compound; symmetry; system; functional; remark; average electron effective mass [m_0]; expt.
zinc blende boron arsenide; -; -; revPBE; -; 0.29; -
ScAgSe2; P-3m1; +1.5% biaxial strain in the (0001) plane, other dimensions held; PBEsol; -; 0.49; -
PdSnZr; F-43m, cubic; -; GLLB-SC; -; 0.43; -
delafossite silver indium oxide; R-3m, rhombohedral; +3.6% isotropic strain within the (0001) plane; PBE+D3; doubtful: the gap is so narrow that the bands may be inverted; 0.31; -
cuprite (cuprous oxide); -; -1% isotropic strain within the (001) plane; LDA (VWN); -; 0.95; unstrained Cu2O (cuprite, Pn-3m): electron mass 0.99 m_e
PbFCl-type FISr; -; using the BaFI cell parameters; LDA; -; 0.28; -
cubic cesium silver antimony chloride; -; under an applied pressure of 4 GPa; MS2; -; 0.36; -
antifluorite lithium oxide; -; +2% isotropic strain within the (001) plane; LDA; -; 0.50; -
2H-SnS2; P-3m1; -; LDA (VWN); -; 0.36; -
ScInN2; P3m1; -; PBE; -; 0.20; -
calcite-type cadmium carbonate; -; -; TASK; -; 0.68; -
MgO2Zn; P4/mmm, tetragonal; +1.2% isotropic strain within the (001) plane; PW91; -; 0.22; -
InAl2P2As; P3m1; -; LDA; -; 0.34; -
antiperovskite potassium auride oxide; -; (001) plane strained biaxially by -1.5%, remaining dimensions unchanged; r²SCAN; doubtful; 0.38; -
3C-silicon carbide; -; +4.5% isotropic strain within the (110) plane; PBEsol; -; 0.30; unstrained SiC (zincblende, F-43m): electron mass 0.31 m_e
H2CdO2; P-3m1; -; PBE+D3(BJ); -; 0.31; -
cubic zinc selenide; -; under an applied pressure of 2 GPa; AM05; -; 0.10; ZnSe (F-43m) at ambient pressure: electron mass 0.13 m_e
zinc blende indium phosphide; -; -1.5% [001] uniaxial strain; rev-vdW-DF2; doubtful: the gap is so narrow that the bands may be inverted; 0.03; unstrained InP (zincblende, F-43m): electron mass 0.08 m_e (298 K)
AlBP2; P-4m2, tetragonal; -; optB88-vdW; doubtful; 0.40; -
rock salt sodium fluoride; -; under an applied pressure of 4.5 GPa; revPBE; -; 0.58; -
ZnTe (zinc telluride); F-43m, cubic; (001) plane strained biaxially by -3.6%, remaining dimensions unchanged; LDA; -; 0.09; unstrained ZnTe (F-43m): electron mass 0.12 m_e (weighted average over directions)
antifluorite rubidium selenide; -; -; PBE; -; 0.32; -
YTaO4 (yttrium tantalate); I-4m2, tetragonal; -; r²SCAN; doubtful; 0.52; -
cubic lithium bismuthide; -; -; PBE; -; 0.34; -
wurtzite boron nitride; -; -1.6% isotropic strain within the (11-20) plane; PBEsol; -; 0.40; -
Al3PAs2; P3m1; -1% biaxial strain in the (10-10) plane; LDA; -; 0.32; -
MgO (magnesium oxide); Fm-3m, cubic; -; PBEsol; -; 0.34; -
B1 lithium chloride; -; under an applied pressure of 4 GPa; PBE; doubtful; 0.43; -
zinc-blende CdSe; F-43m; -2.4% uniaxial strain along [001]; rSCAN; -; 0.09; CdSe (F-43m): electron mass 0.119 m_e (film, doped, 10.5 nm, 4.2 K, cyclotron resonance)
stishovite (SiO2); P42/mnm; at 8 GPa; TASK; -; 0.48; SiO2 (amorphous): electron mass 0.5 m_e (film, tunnelling effective mass, thermally grown thin oxide, Fowler-Nordheim tunnelling)
AlGaP2; P-4m2, tetragonal; +1.2% isotropic strain within the (110) plane; LDA; -; 0.35; -
GaInN2; R-3m, rhombohedral; -; LAK; -; 0.27; -